| Formula | Symmetry | Theory | Mean atomic volume at room temperature from the HSE06 hybrid functional with lattice vibrations included [A^3/atom] | Fraction of the positive expansion contribution compensated by NTE modes (mode Grüneisen parameter γ_i < 0) at room temperature, calculated with HSE06 [%] | measured |
|---|---|---|---|---|---|
| Sc3HfSi4O13N | C2/m | first-order quasi-harmonic phonons in HSE06 (with r2SCAN's k-mesh correction) | 11.69 | 20 | - |
| delafossite CuScO2 | R-3m | first-order quasi-harmonic phonons in HSE06 (with r2SCAN's k-mesh correction) | 12.89 | 19 | volume 12.75 Å³/atom (diffraction) |
| AlGe2P | Pmm2 | first-order quasi-harmonic phonons in HSE06 (with r2SCAN's k-mesh correction) | 21.86 | 23 | - |
| ZnBeSiO4 | R3 | first-order quasi-harmonic phonons in HSE06 (with r2SCAN's k-mesh correction) | 10.57 | 15 | - |